DFT results

## Ga₂In₅As₂Sb₅ (R3m, #160)
PET-OMat-S (machine-learned potential) results
volume: 33 Å³/atom

## Cu₆InSn (P-6m2, #187), ε_biax = -1.5% in the (0001) plane
r²SCAN results
density of states within about 0.2 eV of the Fermi level: 0.290 states/eV per atom
energy relative to the unstrained cell: 4.216 meV/atom
mean in-plane stress, positive in tension: -2.669 GPa

## Ta₂TiSi₂C₅ (P3m1, #156), ordered, space group P3m1, 40% unlike pairs
OFR2 results
calculated band gap: 0.0 eV

## NbSn₃S₅Se₃ (Cm, #8), at 2 gigapascals
WC results
density of states within about 0.4 eV of the Fermi level: 0.310 states/eV per atom

## CdAc2O4 (I4/mmm)
N12 results
hole mass (harmonic mean over directions): 0.626 m_e

## Li₂AlGaSe₄ (I-4, #82)
r2SCAN0 results
onset of strong absorption (10 per μm): 4.962 eV
reflectance at 589 nm: 13.95 %
refractive index at 589 nm: 2.192
extinction coefficient at 589 nm: 0.000
refractive index at 193 nm: 2.982
extinction coefficient at 193 nm: 1.085

## PbTi3O7 (P21/m)
PET-MAD-S 1.6 (machine-learned potential) results
volume: 12 Å³/atom

## ordered Cs₁.₅K₁.₅Bi (P3m1, #156), keeping the Cs₃Rb₃Bi₂ lattice
HSE06 results
calculated band gap: 0.3 eV

## HfAl2Ga6 (P6/mmm)
r2SCAN-L results
formation energy: 0.0 eV/atom

## SiO2 (I41/amd), +1% uniaxial strain along [100], other dimensions held
PBEsol results
remark: without LO-TO splitting
highest zone-center phonon: 1226 cm-1
lab value: unstrained SiO2 (rutile (stishovite), P42/mnm): highest zone-centre phonon = 967 cm⁻¹ (Raman scattering)

## AlRuO₃ (Pm-3m, #221)
revTPSS results
refractive index at 193 nm: 1.952
extinction coefficient at 193 nm: 2.116

## Rb₅CuBiP (R3m, #160)
PBEsol results
electron effective mass: 0.17 m_e

## paraelectric BaAl₂O₄, ε_biax = -1.2% in the (0001) plane
optPBE-vdW results
calculated smallest direct gap: 4.171 eV
lab value: BaAl2O4 (P63): optical gap = 6.5 eV (roughly, at 10 K, by ultraviolet excitation spectroscopy, on a powder)

## MgLa₃Mn (Pm-3m, #221)
WC results
volume: 29 Å³/atom

## stannite Cu₂ZnGeSe₄, uniaxial [110] strain of +3%
HSE06 results
volume: 22 Å³/atom
lab value: unstrained Cu2ZnGeSe4 (I-42m): volume = 21.73 Å³/atom (diffraction)

## MnTiBr₆ (R-3, #148)
r²SCAN results
formation energy: -1.4 eV/atom

## AlSiSbN₄ (R3, #146)
RPA@r2SCAN results
formation energy: -0.3 eV/atom

## RbAu₂PSe₄ (I222, #23), ε_biax = +2.25% in the (001) plane
PBEsol results
electron effective mass: 0.85 m_e

## PbGe2Te3 (P21/m)
PBEsol results
volume: 29 Å³/atom

## YCoAl4 (Cmcm)
vdW-DF3-opt2 results
density of states within about 0.4 eV of the Fermi level: 0.392 states/eV per atom

## TaAu₅ (P-62m, #189)
PET-OMat-S (machine-learned potential) results
formation energy: -0.1 eV/atom

## CoAu6Al (P4/mmm)
TM results
remark: not the ground state; doubtful: it includes the strain energy of another functional's geometry
formation energy: 0.0 eV/atom

## HfNbCGe (P-3m1), -1.2% biaxial strain in the (11-20) plane
PBEsol results
volume: 15 Å³/atom

## NbNiSi₃ (Cmmm, #65), uniaxial [001] strain of -1.6%
HSE06 results
density of states within about 0.2 eV of the Fermi level: 0.416 states/eV per atom
energy relative to the unstrained cell: 2.522 meV/atom
uniaxial stress, positive in tension: -3.403 GPa